Calculated properties

r²SCAN, against HSE06's band edges predicts that a B atom occupying a Si lattice site (BSi) in zircon (ZrSiO4) has a deepest defect energy level (above the VBM or below the CBM, whichever is closer) of 1.45 eV and a dopant acceptor ionization energy E_A − E_V of 1.45 eV. DFT-HSE06 gives Sn2Ag3Si3P6 in I-43m a calculated band gap E_g of 0.47 eV. DFT-r2SCAN gives the (10-11) facet of Be6Mo6WB8 in P6_3/m a surface energy per unit area of 2.56 J m-2. PBEsol ΔSCF, scaled to measurement predicts that Ba2Na2RbH5Br2 in I4/mmm has an estimated E_abs (Ce³⁺, lowest 4f→5d) of 3.19 eV.